DFT results

Compound  Symmetry  System  Theory  Remark  Result  measured
CuNi  P$\bar{6}$m2, hexagonal  -  DFT (r2SCAN)  doubtful  density of electronic states g(E) within roughly 0.2 eV on either side of the Fermi level 0.746 states/eV per atom; electron spin polarization in an energy window around E$_F$ -43.54 %; maximum site-projected spin moment 0.293 Bohr magnetons  -
Mo  Im$\bar{3}$m, cubic  -  DFT (r2SCAN)  -  density of electronic states g(E) within roughly 0.2 eV on either side of the Fermi level 0.562 states/eV per atom; average band velocity magnitude at E$_F$ 8.409 10⁵ m/s; isotropic shear modulus μ (Hill approximation) 128.0 GPa; E$_{VRH}$ 332.2 GPa; C$_{11}$ 496.6 GPa; C$_{12}$ 162.4 GPa  shear modulus 125.1 GPa (ultrasonic interferometry), Young's modulus 324 GPa (bcc), C11 460 GPa (bcc, single crystal, 298 K), C12 172.4 GPa (bcc, single crystal, 298 K)
LaPbAlNbO6  F-43m  -  r²SCAN+rVV10  -  density of electronic states g(E) within roughly 0.2 eV on either side of the Fermi level 0.534 states/eV per atom  -
CoPtRuSi$_6$  Imm2, orthorhombic  -  DFT-PBEsol  -  density of electronic states g(E) within roughly 0.2 eV on either side of the Fermi level 0.370 states/eV per atom  -
MoReSe$_4$  -  nanosheet, on the lattice of MoReS4  DFT-PBE  -  density of electronic states g(E) within roughly 0.2 eV on either side of the Fermi level 0.367 states/eV per atom  -
Cu3Sn  Pmmn  -  DFT-PBE  -  density of electronic states g(E) within roughly 0.2 eV on either side of the Fermi level 0.282 states/eV per atom  -
GeNi$_3$Pt$_3$Si$_2$  I$\bar{4}$m2, tetragonal  +0.75% biaxial strain in the (001) plane  DFT-PBE  -  density of electronic states g(E) within roughly 0.2 eV on either side of the Fermi level 0.340 states/eV per atom; ΔE vs. the undeformed cell 1.275 meV per atom; mean biaxial stress (tension positive) 1.683 GPa  -
CdCuGe$_2$O$_4$  P4mm, tetragonal  at 1 GPa  rev-vdW-DF2  -  density of electronic states g(E) within roughly 0.2 eV on either side of the Fermi level 0.143 states/eV per atom  -
NbTi3Si4  Pmmm  -  DFT-PBE  -  density of electronic states g(E) within roughly 0.2 eV on either side of the Fermi level 0.575 states/eV per atom  -
AlMn  Pm$\bar{3}$m, cubic  on the lattice of MnRh  DFT-PBEsol  -  density of electronic states g(E) within roughly 0.2 eV on either side of the Fermi level 1.054 states/eV per atom; average band velocity magnitude at E$_F$ 2.480 10⁵ m/s; electron spin polarization in an energy window around E$_F$ -69.23 %; maximum site-projected spin moment 1.952 Bohr magnetons  unstrained AlMn (τ, P4/mmm): ordered moment 1.94 μB (for Mn)
Li4NiPdAs4  C2/m  -1% biaxial strain in the (001) plane  DFT (LDA)  -  density of electronic states g(E) within roughly 0.2 eV on either side of the Fermi level 0.203 states/eV per atom; ΔE vs. the undeformed cell 1.363 meV per atom; mean biaxial stress (tension positive) -1.323 GPa  -
MnNbP$_2$  P$\bar{3}$m1, trigonal  -  DFT-PBE  -  density of electronic states g(E) within roughly 0.2 eV on either side of the Fermi level 0.574 states/eV per atom; average band velocity magnitude at E$_F$ 3.012 10⁵ m/s; electron spin polarization in an energy window around E$_F$ -12.73 %; maximum site-projected spin moment 1.978 Bohr magnetons  -